MEAM (force field) predicts that intermetallic Co2Cu [P-3m1] (-1.5% (0001) biaxial strain) has a mean atomic volume of 11.2 Å^3/atom.
PBEsol+U gives R-phase bismuth iron oxide (at a pressure of 6 GPa) a magnetic moment per atom of 0.00 μB per atom. In the lab, BiFeO3 (perovskite) shows a saturation moment per atom of 0.01 μB (in a saturating field, 5 K, weak ferromagnetism of canted antiferromagnet, epitaxial film, SQUID magnetometry).
GGA-PBE gives Cu3CTe [Pmmm] (same cell size and shape as Cu3CSe) an average nearest-neighbor distance ⟨d_NN⟩ of 2.095 angstrom and an avg. NN distance at the Te site (6 neighbors) of 2.716 angstrom.
PBE+D3(BJ) gives zirconium tin oxide (ZrSnO4) [P-3m1] (-1.5% (0001) biaxial strain) a mean atomic volume of 13.6 Å^3/atom.
r2SCAN+D3(BJ) gives WSeTe [P63mc] a density ρ of 9.467 g/cm3, an average nearest-neighbor distance ⟨d_NN⟩ of 2.601 angstrom, an a of 3.414 angstrom, a c lattice constant of 13.57 angstrom and an avg. NN distance at the W site (6 neighbors) of 2.628 angstrom.
GGA-PBEsol gives an ultrathin sheet of chromic chloride (CrCl3) a frequency of the lowest Γ-point optical mode (negative values denote imaginary frequencies) of 108.1 cm-1.
LDA gives α-elemental tin [Fd-3m] a B_0 of 46 GPa. As measured, it has a bulk modulus of 43 GPa (diamond cubic (alpha)).
PET-OMat-S (machine-learned potential) gives Si5GeN8 [Pm] a mean atomic volume of 10.9 Å^3/atom.
PET-MAD-S 1.6 (machine-learned potential) predicts that Hf5C2N3 [R-3m] has an elastic stiffness coefficient c44 of 178.9 GPa, a Poisson's ratio from the Hill-averaged bulk and shear moduli of 0.215, a polycrystalline longitudinal sound velocity of 5.663 km/s, a v_t (polycrystal) of 3.413 km/s and a Θ_D (elastic) of 490.6 K.
vdW-DF predicts that copper iron phosphide (CuFeP) [P-62m] (at a pressure of 6 GPa) has a magnetic moment per atom of 0.60 μB per atom.
GGA-PBEsol predicts that LiSbTe2 [P-3m1] (uniaxial [0001] strain of -3%) (remark: without LO-TO splitting) has a highest-frequency Γ mode without LO–TO splitting of 261 cm-1.
LDA predicts that Mg2Cd3STe4 [Cm] has an electron effective mass m* of 0.10 m_e.